First-principles data

With HSE12s+SOC, we obtain for Si3Se4 (C2/m, No. 12) an electronic DOS in a window of about ±0.2 eV centered on the Fermi energy of 0.266 states/eV per atom.
With DFT (r2SCAN), we obtain for Si3CSn2 (Imm2, No. 44) (+1.5% biaxial strain parallel to (100)) a volume of 21.0 Å^3/atom.
Calculations on FeVSb (F-43m, No. 216) (+0.5% uniaxial strain parallel to [001]) with DFT (PBEsol) yield a minimum optical phonon frequency ω_min at the Γ point (imaginary modes negative) of 217.1 cm-1, a directionally averaged lattice thermal conductivity κ_L at room temperature of 23.16 W/mK, an in-plane (⊥ c) lattice thermal conductivity at room temperature of 23.12 W/mK, a lattice contribution to the c-axis thermal conductivity at room temperature of 23.25 W/mK and an average lattice thermal conductivity of the isotopically pure crystal at room temperature of 23.38 W/mK. Measurements on unstrained FeVSb (F-43m) find a thermal conductivity of 13 W/(m K) (300 K). Measurements on unstrained FeVSb (half-Heusler, F-43m) find a thermal conductivity of 13 W/(m K) (298 K).
Calculations on InZnAsSe (R3m, No. 160) with PET-OMat-S (machine-learned potential) yield a minimum optical phonon frequency ω_min at the Γ point (imaginary modes negative) of 44.47 cm-1, a directionally averaged lattice thermal conductivity κ_L at room temperature of 7.596 W/mK, an in-plane (⊥ c) lattice thermal conductivity at room temperature of 7.272 W/mK, a lattice contribution to the c-axis thermal conductivity at room temperature of 8.243 W/mK and an average lattice thermal conductivity of the isotopically pure crystal at room temperature of 7.676 W/mK.